DFT results

* Pb2SSe (R-3m), neutral Pb vacancy, 28-atom cell, from the pure elements: PET-OMAD-S (machine-learned potential) formation energy 1.76 eV
* CoAg (R-3m, rhombohedral), (11-20)-oriented surface, 8.1 Å thick film: DFT (PBE) magnetization M 0.86 μB/atom
* NbSe2 (P6_3/mmc, hexagonal), 2D sheet, 1-layer-thick film: PBE+D3(BJ) heat of formation -0.73 eV/atom
* CoCu (P6_3/mmc, hexagonal): DFT (PBEsol) volume 10.9 A^3/atom
* Ti2Pt2GeSi (R3m, rhombohedral), (11-20)-oriented surface, 4.2 Å thick film: DFT (PBEsol) WF 4.24 eV
* SnSb2Se2Te2 (R3m, rhombohedral), 2D sheet, 1-layer-thick film: DFT-LDA (remark: doubtful) valence band maximum below the vacuum level 5.37 eV
* BaCuO2 (Cmcm, orthorhombic): DFT (PBEsol) DOS within ~0.2 eV of EF 0.171 states/eV per atom
* TlAuP2 (R3m): PBE+D3 (remark: doubtful: it includes the strain energy of another functional's geometry) heat of formation 0.25 eV/atom
* Zr2Ga (I4/mcm, tetragonal): MACE-MPA-0 (machine-learned potential) heat of formation -0.47 eV/atom; vs experiment: formation enthalpy -160 kJ/mol, or -0.553 eV per atom (give or take 0.022, by direct synthesis calorimetry)
* ScInN2 (R-3m), (10-10) surface, 4.7 Å film: DFT (PBEsol) WF 3.71 eV
* InAlO3 (C2/m, monoclinic), (100)-oriented surface, 19.2 Å thick film: DFT (PBE) average nearest-neighbor distance ⟨dNN⟩ 1.860 angstrom, film thickness t from the outermost nuclear positions 17.01 angstrom, minimum interatomic distance 1.763 angstrom
* Cd3S2Se (I-4m2, tetragonal): r2SCAN meta-GGA volume 26.5 A^3/atom
* Ge2Si (Pmn21), neutral Si-on-Ge antisite (next to 4 Ge), 24-atom cell: HSE06@PBE calculated largest energy gap near the Fermi level 1.169 eV, calculated energy gap between occupied and unoccupied states 1.169 eV
* MnCo (Pm-3m), (110) surface, 7.9 Å film: MEAM (force field) E_surf 1.67 J/m²
* TaNbN (P31m, trigonal), Sb substitutional on Ta (Sb_Ta), 11.1% Sb-doped: LAK DOS within ~0.4 eV of EF 0.362 states/eV per atom
* Cd3MgZn2S4Se2 (P3m1, trigonal): PBE0 calculated largest energy gap near the Fermi level 2.974 eV, calculated energy gap between occupied and unoccupied states 2.974 eV